{"compound": "LiCaNi2Ga2", "space_group": "Cmcm", "method": "PBE", "net magnetic moment μ [Bohr magnetons per atom]": 0.0}
{"compound": "TiRuIr2Si8", "space_group": "Cmmm", "system": "at 12 GPa", "method": "CHGNet 0.3.0 (machine-learned potential)", "volume per atom [Å^3/atom]": 14}
{"compound": "In3GaAl3P7", "space_group": "R3m", "method": "GFN1-xTB (tight binding)", "remark": "without LO-TO splitting", "highest phonon wavenumber at q = 0 (without LO–TO splitting) [cm⁻¹]": 397}
{"compound": "TaVO5", "space_group": "Cmcm", "method": "PET-OMAD-S (machine-learned potential)", "volume per atom [Å^3/atom]": 16, "experiment": "TaVO5 (Pnma): volume 16.19 Å³/atom (diffraction)"}
{"compound": "ZrSnTe4", "system": "ultrathin sheet, +0.8% in-plane biaxial strain", "method": "PET-OMat-S (machine-learned potential)", "strain energy per atom [meV atom⁻¹]": 0.872, "mean in-plane 2D stress (positive = tensile) [N/m]": 0.352}
{"compound": "Cs2YTa2O8", "space_group": "P4/mmm", "method": "r2SCAN", "remark": "doubtful: it includes the strain energy of another functional's geometry", "formation enthalpy [eV/atom]": -2.7}
{"compound": "CrTiNbN3", "space_group": "P3m1", "method": "PBEsol", "net magnetic moment μ [Bohr magnetons per atom]": 0.4}
{"compound": "CsCl-type ZrRh", "method": "PBE", "bulk modulus K [GPa]": 166}
{"compound": "Te-I", "method": "revPBE+D3(BJ)", "bulk modulus K [GPa]": 41, "experiment": "bulk modulus 23 GPa (298 K)"}
{"compound": "ordered Sr0.25Ca0.75O", "space_group": "C2/m", "method": "PBEsol", "formation enthalpy [eV/atom]": -3.0}
{"compound": "La2CoNiS6", "space_group": "R-3", "method": "PBE", "net magnetic moment μ [Bohr magnetons per atom]": 0.1}
{"compound": "CoNiB", "space_group": "Fmmm", "system": "at 16 gigapascals", "method": "LDA", "density of states within about 0.2 eV of the Fermi energy [states/eV per atom]": 0.748, "spin polarisation of the electronic states near the Fermi level [%]": -13.79, "maximum spin magnetic moment on a single atom [μ_B]": 0.567}